First-principles data

We ran r2SCAN+D3(BJ) on Se (C2/c) (at 2 GPa) and found that its average volume per atom is 27 Å3/atom. Experimentally, Se (P21/c) at ambient pressure has a volume of 29.81 Å³/atom (299 K, diffraction).

When Pb4CdTe5 (C2/m) (at 1.5 GPa) is calculated with r²SCAN, the average volume per atom is 32 Å3/atom.

We ran rVV10 on C2H7N3O2 (P-1) (+1.2% biaxial strain in the (010) plane) and found that its average volume per atom is 8 Å3/atom. As measured, unstrained C2H7N3O2 (P-1) has a volume of 7.98 Å³/atom (293 K, diffraction).

We ran SCAN on CuAlTiSe4 (I-4) and found that its average volume per atom is 24 Å3/atom.

When ordered Sn0.25Ge0.5Si0.25C (Ama2) is calculated with r²SCAN, the average volume per atom is 12 Å3/atom.

When Sc2Ti2O7 (Fd-3m) (at 8 GPa) is calculated with PBEsol, the average volume per atom is 10 Å3/atom.

We ran r²SCAN on VCrCo6 (P-6m2) and found that its average volume per atom is 10 Å3/atom.

When Y3IrAl3SnGe (P-6) (-1.5% uniaxial strain along [11-20]) is calculated with HSE06, the average volume per atom is 20 Å3/atom.

We ran r2SCAN+SOC on ScAsTe (P4/nmm) and found that its average volume per atom is 22 Å3/atom.

We ran r2SCAN+SOC on Zn3HfRh8 (P3m1) and found that its average volume per atom is 15 Å3/atom.

When SrCu2O3 (Pmmn) is calculated with PBEsol, the average volume per atom is 13 Å3/atom.

We ran r²SCAN on KBe2BO3F2 (R-3c) and found that its average volume per atom is 12 Å3/atom. As measured, it has a volume of 11.77 Å³/atom (298 K, diffraction).